## CaMg₂Bi₂ [P3̄m1], on the r2SCAN+rVV10 structure
HISS results
calculated least direct gap: 1.44 eV

## CaI2 [P-3m1], on the r2SCAN+rVV10 structure
QSGW with the vertex results
calculated least direct gap: 6.41 eV

## CeOs₄P₁₂ [Im3̄]
rev-vdW-DF2 results
calculated least direct gap: 0.23 eV
experiment: optical gap = 0.3 eV (filled skutterudite, optical)

## cubic Cs₂SnBr₆, on the r2SCAN+rVV10 structure
G0W0@HSE06 results
calculated least direct gap: 3.82 eV

## stibnite Sb2S3 [Pnma]
PBE0 results
calculated least direct gap: 2.71 eV
experiment: smallest direct gap = 1.72 eV (single crystal, optical absorption)

## Ca₄PrO(BO₃)₃ [Cm]
HSE06+D3 results
remark: 4f levels left out
calculated least direct gap: 6.21 eV

## fangite (Tl₃AsS₄), on the r2SCAN+rVV10 structure
G0W0@r²SCAN, plus r²SCAN's shift by spin-orbit coupling results
calculated least direct gap: 2.55 eV
experiment: band gap = 1.8 eV

## Ca₃Cr₂Si₃O₁₂ [Ia3̄d]
r²SCAN0 results
calculated least direct gap: 7.00 eV

## alpha-Bi2O3 [P21/c]
HSE06, corrected for spin-orbit coupling results
calculated least direct gap: 3.38 eV
experiment: Bi2O3 (β, tetragonal, P-421c): band gap = 2.58 eV

## Ba₂GaSe₄ [P2₁/c], on the r2SCAN+rVV10 structure
PBE0 results
calculated least direct gap: 2.61 eV
experiment: band gap = 1.63 eV (UV/vis/NIR diffuse reflectance)

## cotunnite-type ThS₂
HSE06, corrected for spin-orbit coupling results
calculated least direct gap: 1.67 eV

## orthorhombic PrScO₃
HSE06+D3 results
remark: 4f levels left out
calculated least direct gap: 6.17 eV
experiment: band gap = 4.74 eV

## InBr [Cmcm]
SCAN results
calculated least direct gap: 1.80 eV
experiment: smallest direct gap = 2.33 eV (2 K, polarised reflection)

## TlInP₂Se₆ [P1̄], on the r2SCAN+rVV10 structure
LAK results
calculated least direct gap: 2.13 eV

## layered perovskite Sr₂Nb₂O₇ [Cmc2₁]
r²SCAN+D3 results
calculated least direct gap: 3.41 eV
experiment: band gap = 4.0 eV (layered perovskite)

## SmBiW₂O₉ [Pnma], on the r2SCAN structure
DD-RSH-CAM results
remark: 4f levels left out
calculated least direct gap: 5.54 eV

## Tl₂CdSnSe₄ [I4̄2m], on the r2SCAN+rVV10 structure
G0W0@r²SCAN, plus r²SCAN's shift by spin-orbit coupling results
calculated least direct gap: 1.33 eV
experiment: band gap = 1.39 eV (optical)

## LaSbS₂Br₂ [P2₁/c]
BEEF-vdW results
calculated least direct gap: 2.24 eV

## rock-salt YbTe, on the r2SCAN+rVV10 structure
HISS results
calculated least direct gap: 1.96 eV

## Cs₂Ba₃(P₂O₇)₂ [P2₁2₁2₁]
BEEF-vdW results
calculated least direct gap: 4.84 eV

## Pb₂VO₂(SeO₃)₂Cl [P2₁], on the r2SCAN structure
DD-r²SCANH with spin-orbit coupling results
calculated least direct gap: 3.28 eV

## demicheleite-(Cl) (BiSCl) [Pnma], on the r2SCAN+rVV10 structure
hybrid DFT (HSE06) results
remark: it relaxed far from the starting structure
calculated least direct gap: 2.65 eV
experiment: band gap = 1.9 eV (powder)

## delafossite AgInO₂ [R3̄m], on the r2SCAN structure
DD-r²SCANH with spin-orbit coupling results
calculated least direct gap: 3.09 eV
experiment: smallest direct gap = 3.0 eV (3-layer polytype, powder, diffuse reflectance)

## KNb₃O₈ [Cmcm]
AM05 results
calculated least direct gap: 2.76 eV